Simulation summary

Sr2HfZr2O8 in C2/m | DD-r2SCANH | calculated band gap 7.09 eV
Ba2SrO3 in Immm, -1.5% uniaxial strain along [010] | DFT (r2SCAN) | longest Ba bond length in the first coordination shell 2.844 angstrom | strain averaged over the two transverse directions 0.396 %
layered LiCoO2 in R-3m, ε_[1-100] = +3.6%, uniaxial | DFT-PBEsol (remark: without LO-TO splitting) | highest-frequency Γ mode without LO–TO splitting 575 1/cm [expt.: unstrained LiCoO2 (rhombohedral layered, R-3m): highest zone-centre phonon = 595 cm⁻¹ (Raman spectroscopy)]
Ca3ZnO4 in Cmmm, ε_[001] = -2.4%, uniaxial | DD-RSH-CAM | calculated band gap 6.12 eV
SrMo2SiGeC in P4mm | hybrid DFT (HSE06) | calculated band gap 0.00 eV
HfPdAgAl in F-43m, at a pressure of 5 GPa | SevenNet-0 (machine-learned potential) | atomic volume 16.7 A^3/atom
AuSbAs in P3m1 | DFT-PBEsol | atomic volume 21.5 A^3/atom
CoB in I4_1/amd | hybrid DFT (HSE06) (remark: doubtful: it includes the strain energy of another functional's geometry) | enthalpy of formation -0.06 eV per atom
BaSrTiSe4 in P2_1/m | MACE-MPA-0 (machine-learned potential) | atomic volume 31.7 A^3/atom
KPbIrH6 in F-43m | DFT (r2SCAN) | lowest zone-centre optic mode frequency (negative when imaginary) 46.82 1/cm
WCuAl in P3_112 | SevenNet-l3i5 (machine-learned potential) | lowest zone-centre optic mode frequency (negative when imaginary) 66.62 1/cm
Cs3KI4 in Cmmm | DFT-PBEsol (remark: doubtful) | harmonic mean of the directional hole effective masses 1.079 m₀
MgHf2Ir in Fm-3m | DFT-PBEsol | atomic volume 18.2 A^3/atom
MgHfPt4Zn2 in P4/mmm | DFT-PBEsol | mean density of states in a window of roughly ±0.2 eV centred on EF 0.304 states/eV per atom | second-order elastic constant C11 293.2 GPa | second-order elastic constant C12 97.66 GPa | second-order elastic constant C13 131.0 GPa | second-order elastic constant C33 324.4 GPa | second-order elastic constant C44 72.06 GPa
thortveitite-type In2Si2O7 | hybrid DFT (HSE06) | atomic volume 12.0 A^3/atom [expt.: volume = 11.89 Å³/atom (300 K, diffraction)]
K2AuCuTe2 in P-6m2 | hybrid DFT (HSE06) | calculated direct band gap 0.354 eV
cubic MnZrF6, (001) in-plane biaxial strain of -0.5% | DFT-PBEsol | maximum site-projected spin moment 4.346 μ_B | elastic strain energy 0.515 meV per atom | average in-plane normal stress (+ tensile, − compressive) -0.969 GPa
KBiTeSe in R3m | DFT (r2SCAN) | max. Γ phonon freq. (computed cell) 144.1 1/cm
Mg4SnSe2Te3 in R3m, (0001) in-plane biaxial strain of -1% | PET-OMat-S (machine-learned potential) | atomic volume 25.2 A^3/atom
Y3CoZn2 in P4/mmm | DFT (r2SCAN) | net spin moment 0.09 μ_B/atom
GeSi5C2 in Amm2, at a pressure of 3 GPa | GFN1-xTB (tight binding) | atomic volume 16.1 A^3/atom
ScAlN2 in I4_1/amd, (110) in-plane biaxial strain of -4.5% | DFT-PBEsol (remark: without LO-TO splitting) | highest-frequency Γ mode without LO–TO splitting 779 1/cm
half-Heusler TaFeSb | DFT-PBEsol | lowest zone-centre optic mode frequency (negative when imaginary) 184.2 1/cm | mean clamped-ion dielectric constant 20.99 | average lattice thermal conductivity at 300 K 29.40 W/m-K | average κL at 300 K (isotopically pure) 29.64 W/m-K | isotropically averaged refractive index n(λ → ∞) 4.581 | optical anisotropy Δn (ne − no) 0.000 [expt.: thermal conductivity = 8.8 W/(m K) (polycrystal, 295 K, laser flash)]
In2Ga2NSb3 in P3m1, shear strain of +1.2% between the [11-20] and [0001] directions | DFT (r2SCAN) | mean density of states in a window of roughly ±0.2 eV centred on EF 0.143 states/eV per atom | elastic strain energy 0.279 meV per atom | τ_shear 0.281 GPa
PbSiO4 in Cmmm | N12 | enthalpy of formation -1.56 eV per atom
NaLuBi2O6 in R3 | DFT (LDA) (remark: doubtful: it includes the strain energy of another functional's geometry) | enthalpy of formation -2.07 eV per atom
Cd3Se2Te in P3m1, (0001) in-plane biaxial strain of -1.5% | WC | atomic volume 29.9 A^3/atom
V6N in P-31m | DFT (r2SCAN) | calculated density 6.128 g cm⁻³ | average nearest-neighbor distance ⟨dNN⟩ 1.968 angstrom | cell parameter a 4.653 angstrom | lattice parameter c 4.619 angstrom | average distance from the V site to the atoms in its nearest-neighbour shell 1.968 angstrom
Pb4ZnS3Se2 in R3m | hybrid DFT (HSE06) | calculated density 7.322 g cm⁻³ | average nearest-neighbor distance ⟨dNN⟩ 2.801 angstrom | cell parameter a 4.142 angstrom | lattice parameter c 52.59 angstrom | ⟨dNN⟩ (Zn site, 6-fold coordination) 2.777 angstrom
CaCuO2 in P4/mmm, (100) in-plane biaxial strain of +3% | SOGGA | atomic volume 12.0 A^3/atom
Ag2InGaSeTe3 in P1, at 4 GPa | hybrid DFT (HSE06) | cell parameter a 6.172 angstrom | b-axis length 6.253 angstrom | lattice parameter c 7.358 angstrom | calculated density 6.228 g cm⁻³ | average nearest-neighbor distance ⟨dNN⟩ 2.540 angstrom | shortest Ga–neighbor distance in the first coordination shell 2.401 angstrom
Zn2OS in I-42d | BEEF-vdW | atomic volume 16.1 A^3/atom